According to GGA-PBEsol, Ag2NiSn (P3m1) has a volume of 16.9 Å³/atom.
According to rev-vdW-DF2, PtS2F2 (C2/m) has a volume of 19.3 Å³/atom.
According to GFN1-xTB (tight binding), WSe2 (P-6m2) (-3% biaxial strain in the (0001) plane) (remark: doubtful: it relaxed to a cell whose proportions differ from the given one's by over 8%) has a volume of 18.4 Å³/atom. When unstrained WSe2 (P63/mmc) is measured, the volume is 20.15 Å³/atom (diffraction).
At the HSE level, CaGe3Te4 (Pm) shows a volume of 28.6 Å³/atom.